Computed values

When K2IBr (space group P4/mmm, No. 123) is calculated with LDA, the electron band mass is 0.34 m_0. We ran rev-vdW-DF2 on SnPbSSe (space group Pm, No. 6) (-1.5% uniaxial strain along [010]) and found that its calculated minimum direct band gap is 0.839 eV. We ran MACE-MPA-0 (machine-learned potential) on KIn2CP (space group P4mm, No. 99) (-2.25% biaxial strain in the (110) plane, other dimensions held) and found that its E_strained − E_unstrained is 4.937 meV atom⁻¹ and its mean in-plane stress (negative in compression) is -1.223 GPa. When hexagonal FeGe (space group P6/mmm) (spins ferromagnetic) is calculated with WC, the magnetization M is 0.7 μ_B/atom. As measured, FeGe (B20, P213) has a saturation moment per atom of 0.5 μB (bulk, field-saturated helimagnet). We ran revPBE on TiTaMo2 (space group P4/mmm, No. 123) and found that its ΔEf is -0.1 eV atom⁻¹. When HCrO2 (space group Pnma) is calculated with PBE+U, the calculated band gap Eg is 2.2 eV. Experimentally, HCrO2 (phase not stated) has an optical gap of 3.0 eV (n-type inner layer of passive film on Cr, pH 8.5 buffer, photocurrent spectroscopy). We ran GGA-PBE on WSe3 (space group Pm-3m, No. 221) and found that its density of states N(E) averaged over approximately EF ± 0.2 eV is 0.731 states/eV per atom and its average electron speed at the Fermi level is 5.696 10⁵ m/s. When NbMnSi (space group P-62m, No. 189) is calculated with GGA-PBEsol, the magnetization M is 0.2 μ_B/atom. We ran revPBE on Cu2GePBi (space group P4mm, No. 99) and found that its density of states N(E) averaged over approximately EF ± 0.2 eV is 0.335 states/eV per atom. We ran MACE-MPA-0 (machine-learned potential) on AgAl3 (space group C2/m) (started as C2/m) and found that its energy per atom referenced to the P-1 structure is 0.00 meV atom⁻¹. We ran r²SCAN on BaPbNb2O6 (space group P4/mmm, No. 123) (at 10 GPa) and found that its volume per atom is 13 Å³ per atom. We ran r²SCAN on MoTiS4 (space group Cmmm) (on the lattice of MoZrS4) and found that its mean NN distance is 2.413 Å and its average distance from the Ti site to its 6 nearest neighbors is 2.482 Å. We ran CHGNet 0.3.0 (machine-learned potential) on β-Si3N4 (+2.4% uniaxial strain along [1-100]) and found that its volume per atom is 11 Å³ per atom. Experiment gives unstrained Si3N4 (P63/m) a volume of 10.39 Å³/atom (200 K, diffraction). We ran r²SCAN on W3Mo2Si10 (space group Fmmm) (+3.6% shear strain between [100] and [001]) and found that its density of states N(E) averaged over approximately EF ± 0.4 eV is 0.106 states/eV per atom, its E_strained − E_unstrained is 8.623 meV atom⁻¹ and its shear stress is 5.762 GPa. When Ba6GaN5 (space group P63/mcm, No. 193) is calculated with r2SCAN+D3(BJ), the volume per atom is 25 Å³ per atom. When TiTa2NbC4 (space group P2/m, No. 10) is calculated with PET-MAD-S 1.6 (machine-learned potential), the volume per atom is 11 Å³ per atom. We ran GGA-PBE on Y2Ga3Al2N7 (space group R3m, No. 160) and found that its calculated minimum direct band gap is 1.331 eV. When beta-quartz SiO2 (-1.5% biaxial strain in the (0001) plane) is calculated with GGA-PBEsol, the E_strained − E_unstrained is 2.801 meV atom⁻¹ and the mean in-plane stress (negative in compression) is -2.097 GPa. When half-Heusler YPtBi (+1.6% uniaxial strain along [001], other dimensions held) is calculated with LDA, the E_strained − E_unstrained is 3.239 meV atom⁻¹ and the uniaxial normal stress (compression negative) is 2.644 GPa. We ran Stillinger-Weber (force field) on Cd2Zn6S7Se (space group Cm) and found that its volume per atom is 21 Å³ per atom. We ran GGA-PBE on CaAl2ZrO6 (space group P4/mmm, No. 123) (on the lattice of SrAl2ZrO6) and found that its electron band mass is 0.63 m_0. We ran GGA-PBE on MoAl2 (space group I41/amd, No. 141) (at 6 GPa) (remark: doubtful: the average over energy may be far from the value at the Fermi level itself, and can even change the other way) and found that its density of states N(E) averaged over approximately EF ± 0.4 eV is 0.755 states/eV per atom. We ran GGA-PBE on Li4NbO4 (space group I4/m, No. 87) (+1% uniaxial strain along [100]) and found that its volume per atom is 11 Å³ per atom. When GaBPAs (space group R3m, No. 160) is calculated with MACE-MPA-0 (machine-learned potential), the isotropic shear modulus μ (Hill approximation) is 47.92 GPa, the Young's modulus E in the Hill approximation is 122.0 GPa, the elastic stiffness constant C11 is 159.1 GPa, the elastic stiffness constant C12 is 56.79 GPa, the elastic stiffness constant C13 is 42.69 GPa and the elastic stiffness constant C33 is 203.9 GPa. When Ag2Cd (space group I4/mmm) (-0.75% biaxial strain in the (001) plane) is calculated with GGA-PBEsol (remark: without LO-TO splitting), the maximum zone-center phonon frequency (no LO-TO splitting) is 139 cm^-1. When 3C-SiC (space group F-43m, No. 216) is calculated with LDA, the ΔEf is -0.3 eV atom⁻¹. Measurements on it find a formation enthalpy of -62.7 kJ/mol, or -0.325 eV/atom (3C, 298 K). When SnSi7C8 (space group P3m1) (+1.6% biaxial strain in the (0001) plane) is calculated with GFN1-xTB (tight binding), the calculated minimum direct band gap is 2.654 eV. When CaFeReO6 (space group Pc, No. 7) is calculated with PBE+U, the magnetization M is 0.0 μ_B/atom. When RuSi2 (space group Fm-3m, No. 225) is calculated with r²SCAN, the total DOS at the Fermi energy is 0.792 states/eV per atom. We ran GGA-PBEsol on InGaAlP3 (space group Cm, No. 8) and found that its volume per atom is 22 Å³ per atom. When AgCuS (space group P4/nmm, No. 129) is calculated with GGA-PBEsol, the volume per atom is 15 Å³ per atom. In the lab, AgCuS (Pmc21) shows a volume of 17.58 Å³/atom (13 K, diffraction). We ran rev-vdW-DF2 on In4ISe2S (space group Cm) (at 4 GPa) and found that its maximum distance from Se to its first-shell neighbors is 2.702 Å and its volumetric change is -13.26 %.